Calculated properties

| Compound | Symmetry | Case | Functional | Remark | Result | measured |
|---|---|---|---|---|---|---|
| delafossite CuLaO₂ | - | (0001)-plane biaxial strain: -1.5% | HSE06+D3(BJ) | doubtful: the step to a band edge, which was taken from another method's bands, may not hold here | calculated direct band gap 4.250 eV | - |
| Al3PAs2 | P3m1 | - | mBJ | - | calculated band-gap energy 2.11 eV | - |
| trigonal AgAuCuSn | P3m1, no. 156 | (0001)-plane biaxial strain: -1% | GGA-PBEsol | - | density of states within about 0.2 eV of the Fermi energy 0.392 states/eV per atom; average electron speed at the Fermi level 9.141 10⁵ m/s; mean in-plane stress (negative in compression) -1.344 GPa | - |
| tetragonal C₂Co₆MgTi | P4/mmm, no. 123 | -2% uniaxial deformation along [100] | MACE-MPA-0 (machine-learned potential) | - | E_strain 4.238 meV atom⁻¹; applied uniaxial stress (σ > 0 for tension) -6.507 GPa | - |
| hexagonal manganese monotelluride (MnTe) | P6₃/mmc, no. 194 | -1% uniaxial deformation along [11-20] | TPSS | not the ground state | density of states within about 0.2 eV of the Fermi energy 0.836 states/eV per atom; average electron speed at the Fermi level 3.803 10⁵ m/s; spin polarization around the Fermi energy -26.23 %; max. atomic spin moment ms 3.669 μB | MnTe (P63/mmc): ordered moment 4.62 μB (for Mn, at 2 K, by neutron diffraction, on a single crystal) |
| tetragonal ordered Cd₀.₅Hg₀.₅Te | P4/mmm, no. 123 | -0.75% uniaxial deformation along [001] | GGA-PBE | - | density of states within about 0.2 eV of the Fermi energy 0.450 states/eV per atom | - |
| Pd2GeSi | P21 | +3% biaxial strain in the (100) plane | GGA-PBEsol | - | volume per atom 15.3 Å³/atom | - |
| La3Mo2N3O4 | Immm | - | GGA-PBE | - | density of states within about 0.4 eV of the Fermi energy 0.267 states/eV per atom | - |
| β-NbRu | - | - | GGA-PBE | - | volume per atom 16.1 Å³/atom | volume 16.14 Å³/atom (diffraction) |
| rhombohedral AsGaSe₂Te | R3m, no. 160 | - | LDA | - | ΔEf -0.25 eV per atom | - |
| Na2LiS3 | Amm2 | - | RPBE | - | directionally averaged hole effective mass (harmonic mean) 0.915 m₀ | - |
| tetragonal ordered Cd₀.₂₅Zn₀.₇₅O | P4mm, no. 99 | - | PBE+D3(BJ) | - | ΔEf -0.93 eV per atom | - |
| cubic dilithium sulfide | - | (001)-plane biaxial strain: +1% | HSE06@PBE | - | calculated band-gap energy 4.24 eV | - |
| hexagonal Co₃LuP₂ | P6/mmm, no. 191 | - | GGA-PBE | - | density of states within about 0.2 eV of the Fermi energy 0.628 states/eV per atom; max. atomic spin moment ms 0.100 μB | - |
| hexagonal C₄SiTi₆V | P-6m2, no. 187 | (10-10) plane strained biaxially by +3%, remaining dimensions unchanged | SCAN | - | calculated band-gap energy 0.00 eV | - |
| orthorhombic ordered Hf₀.₂₅Ti₀.₇₅O₂ | Immm, no. 71 | - | SevenNet-l3i5+D3(BJ) (machine-learned potential) | - | volume per atom 11.0 Å³/atom | - |
| Co3NiSi8 | Cmmm | - | LDA | - | length of lattice vector a 7.501 Å; lattice parameter b 10.59 Å; cell parameter along the c axis 3.739 Å; theoretical density 5.146 g/cm³; nearest-neighbor distance averaged over all atoms 2.283 Å; shortest Co–X distance (X in the first shell) 2.278 Å | - |
| orthorhombic NiSiTi | - | (001)-plane biaxial strain: +1.5% | CHGNet 0.3.0 (machine-learned potential) | - | volume per atom 13.4 Å³/atom | unstrained NiSiTi (Pnma): volume 13.19 Å³/atom (diffraction) |
| MgZnO2 | R-3m | - | GGA-PBE | - | CBM effective mass 0.28 m₀ | - |
| SrFCl | P4/nmm | - | HSE06@PBE | - | calculated direct band gap 7.278 eV | - |
| Hf2ZrV | Imm2 | -1% biaxial strain in the (001) plane | GGA-PBE | - | volume per atom 20.4 Å³/atom | - |
| zincblende aluminum monophosphide | - | - | r2SCAN+D3(BJ)-ATM | - | volume per atom 20.4 Å³/atom | - |
| Mg5Zn2O7 | Immm | - | SevenNet-l3i5 (machine-learned potential) | - | ΔEf -2.30 eV per atom | - |
| LuGa2AlS6 | R3 | - | PET-MAD-S 1.6 (machine-learned potential) | - | lowest optical phonon frequency at Γ (imaginary shown as negative) 70.96 cm⁻¹ | - |
| Ga3AlN2AsP | Cm | -0.75% biaxial strain in the (010) plane | LDA | - | distance from N to its farthest first-shell neighbor 2.042 Å; perpendicular strain ε⊥ along the (010) normal 0.576 % | - |
| hexagonal AsAuCo | P-62m, no. 189 | - | SevenNet-0 (machine-learned potential) | doubtful: it relaxed to a cell whose proportions differ from the given one's by over 8% | ΔEf 0.35 eV per atom | - |
| cubic ordered IrIn₁.₂₅Ga₀.₇₅ | P-43m, no. 215 | - | MACE-MPA-0 (machine-learned potential) | - | longitudinal wave speed cL in a polycrystal 3.275 km s⁻¹; speed of sound (shear waves, polycrystal) 0.967 km s⁻¹; elastic-constant Debye temperature TD 120.1 K | - |
| monoclinic ordered Ga₀.₂₅Al₀.₇₅P₀.₅As₀.₅ | Pm, no. 6 | - | PBEsol+SOC | - | calculated direct band gap 1.148 eV | - |
| trigonal ordered In₀.₅Ga₀.₅S₀.₅Te₀.₂₅Se₀.₂₅ | P3m1, no. 156 | - | PBE+D3(BJ) | - | theoretical density 4.995 g/cm³; nearest-neighbor distance averaged over all atoms 2.566 Å | - |
| cubic AgZr | Pm-3m, no. 221 | - | rev-vdW-DF2 | - | density of states within about 0.2 eV of the Fermi energy 1.480 states/eV per atom; average electron speed at the Fermi level 2.964 10⁵ m/s | - |
| YGaAl2N4 | P2/m | - | SevenNet-l3i5 (machine-learned potential) | - | volume per atom 10.3 Å³/atom | - |
| monoclinic Ge₂N₄Si | Cc, no. 9 | (100)-plane biaxial strain: +1.5% | GGA-PBEsol | - | volume per atom 10.9 Å³/atom | - |